| Crystal | Symmetry | Case | Method | Remark | Result | observed |
|---|---|---|---|---|---|---|
| tetragonal Cu2GeP2 | I-42d | - | HSE | doubtful: it includes the strain energy of another functional's geometry | ΔH_f -0.07 eV/atom | - |
| C10H8As3O6V | C2 | - | r2SCAN+rVV10 | - | calculated bandgap 1.85 eV | - |
| rhombohedral In2Al5P5Sb2 | R3m | uniaxial [11-20] strain of +3% | GGA-PBEsol | - | volume 24.5 Å³/atom | - |
| orthorhombic Pd2AgCu3 | Fddd | - | HSE | - | calculated bandgap 0.00 eV | - |
| trigonal TiW2CrCo8 | P3m1 | - | MACE-MPA-0 (machine-learned potential) | - | minimum optical phonon frequency ω_min at the Γ point (imaginary modes negative) 55.90 cm⁻¹ | - |
| rhombohedral LaInS2 | R-3m | -1.5% equibiaxial strain in (0001) | HSE | - | strain along the (0001) plane normal 1.254 % | - |
| MgZn2O3 | P3m1 | +1.2% uniaxial strain along [11-20] | evGW0@r2SCAN | - | calculated smallest direct gap 3.425 eV | MgZn2O3 (alloy, P63mc): band gap 3.99 eV (film, optical transmission) |
| Hf3RuRh2 | P4/mmm | - | AM05 | - | density of states N(E) averaged over approximately E_F ± 0.2 eV 0.741 states/eV per atom | - |